Computed values

1. Sr3Lu4O9 [R3, No. 146]: DFT (r2SCAN) E_f -3.50 eV per atom
2. HgInPSe [R3m, No. 160]: r2SCAN+rVV10 E_f -0.31 eV per atom
3. MgCd4Te5 [R3m]: r2SCAN+rVV10 E_f -0.62 eV per atom
4. LiMg4Os2H13 [P63/mmc, No. 194]: DFT (r2SCAN) E_f -0.41 eV per atom
5. AgMgCr4Se8 [F-43m, No. 216]: DFT (r2SCAN) E_f -0.84 eV per atom
6. barium metatantalate [P-31m, No. 162]: DFT (r2SCAN) E_f -3.27 eV per atom
7. cubic Laves phase NbCr2: DFT (r2SCAN) E_f 0.15 eV per atom [experimental value: formation enthalpy = -8.701 kJ/mol (drop solution calorimetry)]
8. Ag2BeSnS4 [I-42m, No. 121]: DFT (r2SCAN) E_f -0.51 eV per atom